Calculated properties

## molybdenum monophosphide (MoP) in P6̄m2, No. 187
PET-MAD-S 1.6 (machine-learned potential) results
remark: without LO-TO splitting
highest phonon wavenumber at q = 0 (without LO–TO splitting): 369 cm⁻¹
lab value: highest zone-centre phonon 409 cm⁻¹ (single crystal, Raman at room temperature)

## HfSn₂S₆, nanosheet
GGA-PBE results
average nearest-neighbor distance: 2.575 angstrom
distance between the outermost atomic planes: 2.955 angstrom
length of lattice vector a: 3.675 angstrom
lattice parameter b: 19.25 angstrom
mean Hf-site bond distance (CN = 6): 2.575 angstrom

## SnSi5Ge6 in C2
GGA-PBEsol results
computed minimum direct energy gap: 0.489 eV

## SnSb₇ in R3m, No. 160, +1% uniaxial strain along [11-20]
LDA results
near-Fermi-level density of states (DOS, window half-width ≈ 0.2 eV): 0.333 states/eV per atom
elastic strain energy: 0.492 meV per atom
uniaxial stress (+ tensile, − compressive): 0.593 GPa

## orthorhombic tridymite (silicon(IV) oxide) in C222₁, No. 20, +3% uniaxial strain along [010]
revPBE results
volume per atom: 16.4 Å3/atom
lab value: unstrained SiO2 (C2221): volume 15.08 Å³/atom (diffraction)

## ordered HfS₁.₈Se₀.₂ in P3m1, No. 156
MACE-MPA-0+D3(BJ) (machine-learned potential) results
lowest optical phonon frequency at Γ (imaginary shown as negative): 11.28 cm⁻¹

## Ga5AlP6 in Cm, +1% biaxial strain in the (001) plane
PBE0@PBE results
computed minimum direct energy gap: 3.000 eV

## fluorite-type cobalt disilicide in Fm3̄m, No. 225
AM05 results
near-Fermi-level density of states (DOS, window half-width ≈ 0.2 eV): 0.339 states/eV per atom
average Fermi velocity: 7.552 10⁵ m/s

## W₂MoO₉ in Cmmm, No. 65
GGA-PBEsol results
volume per atom: 15.0 Å3/atom

## TiMoS₂Se₂ in P3m1, No. 156
PET-OMAD-S (machine-learned potential) results
remark: doubtful: it includes the strain energy of another functional's geometry
E_form: -0.96 eV per atom

## hafnium(IV) silicate (HfSiO₄) in C2/m, No. 12, on the lattice of HfTiO4
r²SCAN results
computed minimum direct energy gap: 4.563 eV

## manganese metagermanate ilmenite, +1.6% biaxial strain in the (0001) plane
rigid-ion Morse (force field) results
volume per atom: 10.8 Å3/atom
lab value: unstrained MnGeO3 (Pbca): volume 12.07 Å³/atom (diffraction)

## Fe2Co7Ni in P3m1, +4.5% biaxial strain in the (0001) plane
PW91 results
net spin moment: 1.73 μ_B/atom

## Sr2ZrTiO6 in Fm-3m
GGA-PBEsol results
remark: doubtful
hole conductivity effective mass (directional harmonic mean): 1.188 mₑ

## ordered In₀.₅Ga₀.₅S, nanosheet, on the lattice of InGaSe2
GGA-PBEsol results
remark: doubtful
hole conductivity effective mass (directional harmonic mean): 2.189 mₑ

## PbReSe4 in P3m1, at 0.5 GPa
LDA results
near-Fermi-level density of states (DOS, window half-width ≈ 0.2 eV): 0.849 states/eV per atom
spin polarization near the Fermi level: 6.50 %
highest spin moment of any atom: 0.520 Bohr magnetons